We ran HSE on rhombohedral Cs4SrSn3Se9 (space group No. 146) and found that its computed min. direct gap is 2.62 eV and its computed fundamental gap including spin–orbit effects is 2.56 eV. We ran r2SCANh on zinc-blende gallium arsenide (space group No. 216) and found that its computed min. direct gap is 1.49 eV, its computed fundamental gap including spin–orbit effects is 1.38 eV, its crystallographic density Dx is 5.31 g/cm^3 and its formation energy with respect to competing phases is -482 meV atom⁻¹. In the lab, GaAs (F-43m) shows a band gap of 1.42 eV (zincblende, 300 K, spectroscopic ellipsometry), a band gap of 1.42 eV (cubic, direct) and a density of 5.3 g/cm³ (zincblende, 300 K). We ran HSE on orthorhombic Mg2AsN3 (space group No. 36) and found that its computed min. direct gap is 4.29 eV, its computed fundamental gap including spin–orbit effects is 4.16 eV, its crystallographic density Dx is 3.85 g/cm^3 and its formation energy with respect to competing phases is -87 meV atom⁻¹. When hexagonal SrGaAsO (space group No. 186) is calculated with HSE, the computed min. direct gap is 2.23 eV. When monoclinic Cu2ZnSiTeS3 (space group No. 8) is calculated with HSE, the computed min. direct gap is 1.93 eV and the computed fundamental gap including spin–orbit effects is 1.87 eV. When orthorhombic As2SO6 (space group No. 18) is calculated with HSE, the computed min. direct gap is 6.01 eV. When monoclinic Na2AgGdBr6 (space group No. 5) is calculated with HSE, the computed min. direct gap is 4.44 eV. We ran HSE on tetragonal Cd2SnGeP4 (space group No. 82) and found that its computed min. direct gap is 1.41 eV, its computed fundamental gap including spin–orbit effects is 1.40 eV, its crystallographic density Dx is 4.68 g/cm^3 and its formation energy with respect to competing phases is 4 meV atom⁻¹. When rhombohedral BaCN2 (barium cyanamide) (space group No. 166) is calculated with HSE, the computed min. direct gap is 5.06 eV, the computed fundamental gap including spin–orbit effects is 3.98 eV, the crystallographic density Dx is 3.60 g/cm^3 and the formation energy with respect to competing phases is -476 meV atom⁻¹. Measurements on BaCN2 (orthorhombic, Pn21a or Pnma) find a density of 3.11 g/cm³ (single crystal, X-ray density, X-ray diffraction). When orthorhombic Pr3GaO6 (space group No. 36) is calculated with r2SCAN+rVV10 (remark: 4f levels left out), the computed min. direct gap is 4.40 eV. We ran HSE on LN-type zinc metastannate and found that its computed min. direct gap is 3.13 eV and its computed fundamental gap including spin–orbit effects is 3.12 eV. Experimentally, it has a band gap of 3.4 eV. When orthorhombic Rb2Te3 (space group No. 62) is calculated with HSE, the computed min. direct gap is 1.63 eV. When NaLiSe (space group Pnma) is calculated with HSE, the computed min. direct gap is 3.55 eV. When triclinic CaCrP2O7 (space group No. 2) is calculated with HSE, the computed min. direct gap is 4.65 eV, the crystallographic density Dx is 3.23 g/cm^3 and the formation energy with respect to competing phases is 1 meV atom⁻¹. When hexagonal CsSc(SeO3)2 (space group No. 173) is calculated with HSE, the computed min. direct gap is 5.85 eV. When CsSc(SeO3)2 (Pnma) is measured, the optical gap is 5.2 eV (298 K, UV-vis diffuse reflectance). We ran HSE on monoclinic GaAlO3 and found that its computed min. direct gap is 5.20 eV. Experiment gives GaAlO3 (alloy, R-3c) a band gap of 6.45 eV (film, XPS energy-loss onset). When triclinic K2Mo2O7 (potassium dimolybdate) (space group No. 2) is calculated with HSE, the computed min. direct gap is 4.78 eV and the computed fundamental gap including spin–orbit effects is 4.78 eV. We ran HSE on tetragonal Zn3P2S8 (space group No. 118) and found that its computed min. direct gap is 3.46 eV. Measurements on it find a band gap of 3.12 eV (optical). When monoclinic Ag2CdSiSeS3 (space group No. 8) is calculated with HSE, the computed min. direct gap is 1.99 eV, the computed fundamental gap including spin–orbit effects is 1.84 eV, the crystallographic density Dx is 4.74 g/cm^3 and the formation energy with respect to competing phases is 25 meV atom⁻¹. We ran HSE on trigonal Mn2Fe(CN)6 (manganese ferrocyanide) (space group No. 162) and found that its computed min. direct gap is 4.93 eV. When orthorhombic CaSnO3 (calcium stannate) (space group No. 62) is calculated with HSE, the computed min. direct gap is 4.37 eV and the computed fundamental gap including spin–orbit effects is 4.28 eV. When it is measured, the optical gap is 4.44 eV (perovskite). When monoclinic FeTaTe3 (space group No. 11) is calculated with HSE, the computed min. direct gap is 0.47 eV. When trigonal Au2InAlO4 (space group No. 164) is calculated with HSE, the computed min. direct gap is 3.01 eV. We ran HSE06+D3 on orthorhombic CdAsP (space group No. 33) and found that its computed min. direct gap is 2.35 eV, its computed fundamental gap including spin–orbit effects is 2.00 eV, its crystallographic density Dx is 4.94 g/cm^3 and its formation energy with respect to competing phases is 40 meV atom⁻¹.